First-principles data

[PET-OMAD-S (machine-learned potential)] BaSi2 (space group P6/mmm): bulk modulus = 50 GPa [experiment: BaSi2 (Pnma): bulk modulus 27.94 GPa (powder, high-pressure X-ray diffraction)]
[PET-OMAD-S (machine-learned potential)] monoclinic Y2AuPb (space group P2_1/m): bulk modulus = 69 GPa
[PBEsol] tetragonal Pt4CoNi (space group P4/mmm), 1 + 1 superlattice: bulk modulus = 264 GPa
[PBEsol] trigonal NbMo2 (space group P-3m1): bulk modulus = 248 GPa
[MACE-MPA-0 (machine-learned potential)] tetragonal MoCoIr2 (space group P4/mmm): bulk modulus = 319 GPa
[HISS] cubic Pb3SnO (space group Pm-3m): bulk modulus = 62 GPa
[MACE-MPA-0 (machine-learned potential)] HfTiAg2 (space group P21/m), 2 + 2 superlattice (remark: doubtful: it relaxed to a cell whose proportions differ from the given one's by over 8%): bulk modulus = 105 GPa
[PET-OMat-S (machine-learned potential)] tetragonal TaCoMo (space group P-4m2), 2 + 2 superlattice: bulk modulus = 221 GPa